DFT results

Ce₂CoAgIn (space group Pmc2₁, No. 26), biaxially strained by +2% in the (100) plane by DFT-PBE => V/N 23.2 Å^3/atom
2H-YCuO₂ (space group P6₃/mmc, No. 194), under 9 GPa by PET-OMAD-S (machine-learned potential) => V/N 14.1 Å^3/atom
Li₂TaVO₆ (space group R3, No. 146) by DFT (LDA) => V/N 9.6 Å^3/atom
Li₆CS (space group P-6m2, No. 187), biaxially strained by +1.5% in the (0001) plane by DFT-PBEsol (remark: doubtful) => V/N 12.6 Å^3/atom
K₂SrNiN₆O₁₂ (space group Fm-3, No. 202), under 4.5 GPa by MACE-MPA-0 (machine-learned potential) => V/N 12.6 Å^3/atom; vs experiment: K2SrNiN6O12 (Fm-3) at ambient pressure: volume 13.18 Å³/atom (diffraction)
Y₂HfTiO₇ (space group Cm, No. 8) by MACE-MPA-0 (machine-learned potential) => V/N 13.0 Å^3/atom
TiTaGeSi3 (space group C222) by DFT-r2SCAN => V/N 14.6 Å^3/atom
YNbO₄ (space group P2/c, No. 13), initialized in the P2/c phase by SevenNet-0 (machine-learned potential) => V/N 12.7 Å^3/atom; vs experiment: YNbO4 (C2/c): volume 12.36 Å³/atom (diffraction)